When HfIn2Br6 (R-3) is calculated with hybrid DFT (HSE06), the calculated least direct gap is 3.53 eV and the calculated band gap with spin-orbit coupling is 3.30 eV.
We ran r2SCAN+rVV10 on Sr3Sc2O6 (I4/mmm) and found that its shear modulus is 56 GPa and its Young's modulus is 144 GPa.
In the lab, Ga2Ca (P63/mmc) shows a formation enthalpy of -116 kJ/mol (give or take 0.05, at 298 K, by liquid-gallium solution calorimetry). When Ga2Ca (P6_3/mmc) is calculated with the RPA on formation and cohesion (on r2SCAN's orbitals), the formation energy by the RPA is -0.52 eV per atom and the cohesive energy by the RPA is 2.85 eV per atom.
Experiment gives Co (Fm-3m) a saturation magnetisation of 1.759 T (γ). Experiment gives Co (cubic close-packed (fcc), nanocrystalline, Fm-3m) an ordered moment of 1.8 μB (film, 21.6 nm, for Co, 300 K, SQUID magnetometry). When cobalt metal (Fm-3m) is calculated with r2SCAN+rVV10, the largest atomic moment is 1.95 μB, the magnetisation is 2.00 T, the size of the spin polarisation at Fermi level is 59 % and the lead of parallel spins over the best other order is 271 meV per magnetic atom.
We ran DFT (r2SCAN) on Al7Ni5Y (Imm2) and found that its net moment is 0.00 μB/atom.
When a (001)-oriented surface of InCoSc2 (P4/mmm) is calculated with DFT (r2SCAN) (remark: on the Sc side of (001), nearest to Sc), the barrier to splitting adsorbed H2O in r2SCAN is 0.07 eV and the transition-state energy for splitting H2O in r2SCAN is -0.762 eV.
We ran r2SCAN+rVV10 on Sn3Rb (P6_3/mmc) and found that its density is 5.25 g/cm³, its energy above competing phases is 69 meV/atom, its cohesive energy is 2.97 eV/atom and its states at Fermi level is 0.35 per eV per atom.
When Al5ZnCu4 (P-3m1) is calculated with DFT (r2SCAN), the net moment is 0.00 μB/atom.
We ran DFT (r2SCAN) on pyrochlore Ir2Ca2O7 and found that its volume is 12.0 Å³/atom.
When Pt3CoSc4 (Pmmm) is calculated with DFT (r2SCAN), the volume is 17.3 Å³/atom.
When W2MnYO8 (P-1) is calculated with r2SCAN+U, the energy of a vacancy of O in a face is 5.17 eV.
We ran DFT (r2SCAN) on Ag4Al7 (C2/m) and found that its net moment is 0.00 μB/atom.
Experiment gives CuInS1.5Se0.5 (alloy, I-42d) a band gap of 1.3 eV (film, spray pyrolysis). We ran hybrid DFT (HSE06) on Cu2In2SeS3 (C2) and found that its calculated least direct gap is 1.18 eV, its density is 4.94 g/cm³ and its energy above competing phases is 4 meV/atom.
We ran DFT (r2SCAN) on a (131)-oriented surface of Ga2CoGd (Cmmm) and found that its surface energy is 1.31 J/m2.
We ran the study of a defect (r2SCAN+rVV10, against HSE06's band edges, with one trapped carrier's self-interaction removed) on Ag incorporated on the Pb sublattice (AgPb) in PbCs2O2 (P-1) and found that its defect's formation energy in mid-gap, under the growth that favours it is 0.85 eV.
We ran DFT-PBEsol on Al5V2Ge5 (Cmcm) and found that its energy of formation is -0.19 eV/atom.
When Ir4SrGe6 (I-42m) is calculated with DFT (r2SCAN), the volume is 18.1 Å³/atom.
We ran r2SCAN+rVV10 on PtRu2 (I4/mmm) and found that its shear modulus is 186 GPa and its Young's modulus is 466 GPa.
When ZnPtU (Pnma) is calculated with DFT (r2SCAN) (remark: the magnetic order is undecided), the net moment is 0.00 μB/atom.
When a (210)-oriented surface of GaFeMn (Pnma) is calculated with DFT (r2SCAN), the adsorption energy of H by r2SCAN is -0.71 eV, the adsorption energy of S by r2SCAN is -2.23 eV and the adsorption energy of H less that of S by r2SCAN is 1.52 eV.
When a (100)-oriented surface of HfAu3Te4 (P-43m) is calculated with DFT (r2SCAN), the surface energy is 0.31 J/m2.
When Sr2H3I (P-3m1) is calculated with hybrid DFT (HSE06), the calculated band gap is 3.02 eV.
When AsSe2 (C2) is calculated with hybrid DFT (HSE06), the calculated least direct gap is 2.04 eV.
We ran DFT (r2SCAN) on a neutral vacant N site (VN) in TlHf2N (P6_3/mmc) (in the nitrogen-rich limit) and found that its defect formation energy is 3.96 eV.
When LiKTe (P4/nmm) is calculated with the study of doping limits (r2SCAN, against HSE06's band edges), the p-type doping limit above the valence-band top is -0.39 eV, the n-type doping limit below the conduction-band bottom is -0.04 eV and the lower doping limit is -0.39 eV.
When the (112) surface of Hg2SnSiP4 (I-4) is calculated with r2SCAN+rVV10, the surface energy is 0.84 J/m2.
When ordered Hg0.25Cd0.75Se (P-4m2) is calculated with r2SCAN+rVV10, the energy of formation is -0.60 eV/atom.
We ran r2SCAN+rVV10 on a (010)-oriented surface of GaCdSbTe (Pmn2_1) and found that its semilocal electron affinity is 4.10 eV and its semilocal ionisation energy is 4.80 eV.
When Sr2RbAs5 (Cmc2_1) is calculated with r2SCAN+rVV10, the energy of formation is -0.84 eV/atom.
When PdErSi (Pmmn) is calculated with DFT (r2SCAN) (remark: 4f moments left out), the net moment is 0.00 μB/atom.
We ran r2SCAN+D4 on Pt2Bi3Te (P-3m1) and found that its bulk modulus is 53 GPa.
We ran revTPSS on Pt3La2Si (Pmm2) and found that its energy of formation is -1.01 eV/atom.